Simulation summary

Pd6Si2P (P-62m) by r2SCAN meta-GGA => theoretical electronic band gap 0.00 eV
DyOs2AlC (Cmcm) by r2SCAN meta-GGA (remark: 4f levels left out) => theoretical electronic band gap 0.00 eV
TlBi2CuS4 (R3m) by r2SCAN meta-GGA => theoretical electronic band gap 0.54 eV
PbZrSi2O8 (I-4m2) by HSE06 hybrid DFT => theoretical electronic band gap 2.99 eV
Ca2BiF (P2_1/c), start: r²SCAN by GW (G0W0 from r²SCAN) => theoretical electronic band gap 2.01 eV
Ba3AuH5 (P6_3/mmc) by r2SCAN meta-GGA => theoretical electronic band gap 1.27 eV
Zr2Al3 (Fdd2) by r2SCAN meta-GGA => theoretical electronic band gap 0.00 eV
Sc2O2S (scandium oxysulphide) (P6_3/mmc) by evGW0 => theoretical electronic band gap 4.20 eV
KErS2 (R-3m) by r2SCAN meta-GGA (remark: 4f levels left out) => theoretical electronic band gap 2.74 eV
TlOBr (Pmmn) by HSE06+D3 => theoretical electronic band gap 1.70 eV
Zr2TlPbP (P3m1) by r²SCAN+rVV10 => theoretical electronic band gap 0.00 eV
As2O3 (Cmc21) by DD-r²SCANH with spin-orbit coupling => theoretical electronic band gap 6.15 eV; vs measured: As2O3 (phase not stated): band gap = 4.0 eV
cubic CsSnBr3 (Pm-3m) by HSE06 hybrid DFT => theoretical electronic band gap 0.68 eV
KWO3 (Pm-3m) by r2SCAN meta-GGA => theoretical electronic band gap 0.00 eV
Ti3Nb2Ga3 (P6_3/mcm) by r2SCAN meta-GGA => theoretical electronic band gap 0.00 eV
cubic iron monogermanide by r2SCAN meta-GGA => theoretical electronic band gap 0.00 eV; vs measured: band gap = 0 eV (a metal, no gap)
LaIrGe3 (I4mm) by r2SCAN meta-GGA => theoretical electronic band gap 0.00 eV; vs measured: band gap = 0 eV (a metal, no gap)
BaSi (barium monosilicide) (Cmcm), nonmagnetic calculation by r²SCAN+rVV10 => theoretical electronic band gap 0.00 eV
ZrNCl (zirconium chloronitride) (P-3m1) by HSE06 hybrid DFT => theoretical electronic band gap 2.76 eV; vs measured: ZrNCl (R-3m): band gap = 3.0 eV
KSnP (P6_3mc) by r²SCAN+rVV10 => theoretical electronic band gap 1.16 eV
ZnGaPS (R3m) by HSE06 hybrid DFT => theoretical electronic band gap 2.78 eV
KLiO (Cmce) by HSE06 hybrid DFT => theoretical electronic band gap 4.13 eV
matlockite-type calcium hydride chloride by QSGW => theoretical electronic band gap 7.18 eV
BaZnTiSe4 (P4/nbm) by HSE06 hybrid DFT => theoretical electronic band gap 2.63 eV